| formula | symmetry | case | functional | remark | result | experiment |
|---|---|---|---|---|---|---|
| NdCu2BS4 | No. 152 | temperature: 300 | r²SCAN | - | max. principal κL (300 K, BTE, r2SCAN) 2.45 W/mK; average lattice thermal conductivity κL at 300 K without isotope scattering (Boltzmann transport equation, r2SCAN) 2.41 W/mK; four-phonon scattering rate of heat-carrying phonons normalized to their total rate at 300 K (Boltzmann equation, r2SCAN functional) 6.0 %; thermal-conductivity-weighted median phonon mean free path at 300 K from r2SCAN BTE calculations 57.3 nm; κ_lat along the a axis at 300 K from the phonon Boltzmann equation in r2SCAN 2.45 W/mK; b-axis κl at T = 300 K obtained by solving the BTE with the r²SCAN functional 2.45 W/mK | - |
| CeTh7O16 | Fm-3m | temperature: 300 | r²SCAN | - | max. principal κL (300 K, BTE, r2SCAN) 10.40 W/mK; average lattice thermal conductivity κL at 300 K without isotope scattering (Boltzmann transport equation, r2SCAN) 10.41 W/mK; four-phonon scattering rate of heat-carrying phonons normalized to their total rate at 300 K (Boltzmann equation, r2SCAN functional) 3.5 %; thermal-conductivity-weighted median phonon mean free path at 300 K from r2SCAN BTE calculations 37.0 nm; κ_lat along the a axis at 300 K from the phonon Boltzmann equation in r2SCAN 10.40 W/mK; b-axis κl at T = 300 K obtained by solving the BTE with the r²SCAN functional 10.40 W/mK | - |
| HfGeO4 | No. 141 | temperature: 300 | r²SCAN | - | max. principal κL (300 K, BTE, r2SCAN) 14.38 W/mK; average lattice thermal conductivity κL at 300 K without isotope scattering (Boltzmann transport equation, r2SCAN) 13.07 W/mK; four-phonon scattering rate of heat-carrying phonons normalized to their total rate at 300 K (Boltzmann equation, r2SCAN functional) 3.9 %; thermal-conductivity-weighted median phonon mean free path at 300 K from r2SCAN BTE calculations 49.7 nm; κ_lat along the a axis at 300 K from the phonon Boltzmann equation in r2SCAN 12.28 W/mK; b-axis κl at T = 300 K obtained by solving the BTE with the r²SCAN functional 12.28 W/mK | - |
| ZnInSbTe | No. 29 | temperature: 300 | r²SCAN | - | max. principal κL (300 K, BTE, r2SCAN) 7.06 W/mK; average lattice thermal conductivity κL at 300 K without isotope scattering (Boltzmann transport equation, r2SCAN) 6.72 W/mK; four-phonon scattering rate of heat-carrying phonons normalized to their total rate at 300 K (Boltzmann equation, r2SCAN functional) 14.2 %; thermal-conductivity-weighted median phonon mean free path at 300 K from r2SCAN BTE calculations 160.9 nm; κ_lat along the a axis at 300 K from the phonon Boltzmann equation in r2SCAN 6.41 W/mK; b-axis κl at T = 300 K obtained by solving the BTE with the r²SCAN functional 6.46 W/mK | - |
| BeGeAs2 | I-42d | temperature: 300 | r2SCAN+rVV10 | - | max. principal κL (300 K, BTE, r2SCAN) 47.65 W/mK; average lattice thermal conductivity κL at 300 K without isotope scattering (Boltzmann transport equation, r2SCAN) 49.71 W/mK; four-phonon scattering rate of heat-carrying phonons normalized to their total rate at 300 K (Boltzmann equation, r2SCAN functional) 6.1 %; thermal-conductivity-weighted median phonon mean free path at 300 K from r2SCAN BTE calculations 389.2 nm; κ_lat along the a axis at 300 K from the phonon Boltzmann equation in r2SCAN 47.65 W/mK; b-axis κl at T = 300 K obtained by solving the BTE with the r²SCAN functional 47.65 W/mK | - |
| β-cristobalite-type GeO2 | I-42d | temperature: 300 | r²SCAN | - | max. principal κL (300 K, BTE, r2SCAN) 11.96 W/mK; average lattice thermal conductivity κL at 300 K without isotope scattering (Boltzmann transport equation, r2SCAN) 10.78 W/mK; four-phonon scattering rate of heat-carrying phonons normalized to their total rate at 300 K (Boltzmann equation, r2SCAN functional) 40.6 %; thermal-conductivity-weighted median phonon mean free path at 300 K from r2SCAN BTE calculations 23.6 nm; κ_lat along the a axis at 300 K from the phonon Boltzmann equation in r2SCAN 11.96 W/mK; b-axis κl at T = 300 K obtained by solving the BTE with the r²SCAN functional 11.96 W/mK | GeO2 (P42/mnm): thermal conductivity 52.9 W/(m K) (film, 1100 nm, along c, 300 K, time-domain thermoreflectance) |
| InSnSiAs | No. 160 | temperature: 300 | r2SCAN+rVV10 | - | max. principal κL (300 K, BTE, r2SCAN) 29.75 W/mK; average lattice thermal conductivity κL at 300 K without isotope scattering (Boltzmann transport equation, r2SCAN) 30.57 W/mK; four-phonon scattering rate of heat-carrying phonons normalized to their total rate at 300 K (Boltzmann equation, r2SCAN functional) 21.0 %; thermal-conductivity-weighted median phonon mean free path at 300 K from r2SCAN BTE calculations 599.5 nm; κ_lat along the a axis at 300 K from the phonon Boltzmann equation in r2SCAN 29.75 W/mK; b-axis κl at T = 300 K obtained by solving the BTE with the r²SCAN functional 29.75 W/mK | - |
| wurtzite-derived orthorhombic ZnSnN2 | No. 33 | temperature: 300, grain: 20 | r²SCAN | - | max. principal κL (300 K, BTE, r2SCAN) 46.73 W/mK; average lattice thermal conductivity κL at 300 K without isotope scattering (Boltzmann transport equation, r2SCAN) 53.38 W/mK; four-phonon scattering rate of heat-carrying phonons normalized to their total rate at 300 K (Boltzmann equation, r2SCAN functional) 6.0 %; thermal-conductivity-weighted median phonon mean free path at 300 K from r2SCAN BTE calculations 281.9 nm; κ_lat along the a axis at 300 K from the phonon Boltzmann equation in r2SCAN 44.58 W/mK; b-axis κl at T = 300 K obtained by solving the BTE with the r²SCAN functional 45.55 W/mK | - |
| Na2In2Bi2Sb5As | Pm | - | r²SCAN | - | max. principal κL (300 K, BTE, r2SCAN) 1.68 W/mK | - |
| MgCdTeSe | No. 160 | - | r2SCAN+rVV10 | - | max. principal κL (300 K, BTE, r2SCAN) 7.02 W/mK | - |
| cubic Sc2O3 | Ia-3 | temperature: 300 | r²SCAN | - | max. principal κL (300 K, BTE, r2SCAN) 14.22 W/mK; average lattice thermal conductivity κL at 300 K without isotope scattering (Boltzmann transport equation, r2SCAN) 14.25 W/mK; four-phonon scattering rate of heat-carrying phonons normalized to their total rate at 300 K (Boltzmann equation, r2SCAN functional) 2.2 %; thermal-conductivity-weighted median phonon mean free path at 300 K from r2SCAN BTE calculations 76.9 nm; κ_lat along the a axis at 300 K from the phonon Boltzmann equation in r2SCAN 14.22 W/mK; b-axis κl at T = 300 K obtained by solving the BTE with the r²SCAN functional 14.22 W/mK | thermal conductivity 18 W/(m K) (295 K) |
| BaBe8As2P4 | No. 71 | temperature: 300 | r2SCAN+rVV10 | without scattering by electrons | max. principal κL (300 K, BTE, r2SCAN) 11.97 W/mK; average lattice thermal conductivity κL at 300 K without isotope scattering (Boltzmann transport equation, r2SCAN) 8.84 W/mK; κ_lat along the a axis at 300 K from the phonon Boltzmann equation in r2SCAN 11.97 W/mK; b-axis κl at T = 300 K obtained by solving the BTE with the r²SCAN functional 11.66 W/mK; phonon thermal conductivity along the c axis at 300 K from r2SCAN Boltzmann transport calculations 2.84 W/mK | - |
| Rb2BaGeTe4 | P212121 | temperature: 300 | r2SCAN+rVV10 | - | max. principal κL (300 K, BTE, r2SCAN) 0.30 W/mK; average lattice thermal conductivity κL at 300 K without isotope scattering (Boltzmann transport equation, r2SCAN) 0.28 W/mK; four-phonon scattering rate of heat-carrying phonons normalized to their total rate at 300 K (Boltzmann equation, r2SCAN functional) 14.0 %; thermal-conductivity-weighted median phonon mean free path at 300 K from r2SCAN BTE calculations 10.0 nm; κ_lat along the a axis at 300 K from the phonon Boltzmann equation in r2SCAN 0.28 W/mK; b-axis κl at T = 300 K obtained by solving the BTE with the r²SCAN functional 0.30 W/mK | - |
| Sc3RhO6 | R-3 | temperature: 300 | r²SCAN | - | max. principal κL (300 K, BTE, r2SCAN) 16.71 W/mK; average lattice thermal conductivity κL at 300 K without isotope scattering (Boltzmann transport equation, r2SCAN) 16.35 W/mK; four-phonon scattering rate of heat-carrying phonons normalized to their total rate at 300 K (Boltzmann equation, r2SCAN functional) 2.4 %; thermal-conductivity-weighted median phonon mean free path at 300 K from r2SCAN BTE calculations 71.9 nm; κ_lat along the a axis at 300 K from the phonon Boltzmann equation in r2SCAN 16.71 W/mK; b-axis κl at T = 300 K obtained by solving the BTE with the r²SCAN functional 16.71 W/mK | - |
| AcHO | No. 62 | - | r²SCAN | - | max. principal κL (300 K, BTE, r2SCAN) 9.95 W/mK | - |
| chalcopyrite MgSnAs2 | - | - | r2SCAN+rVV10 | - | max. principal κL (300 K, BTE, r2SCAN) 13.43 W/mK | - |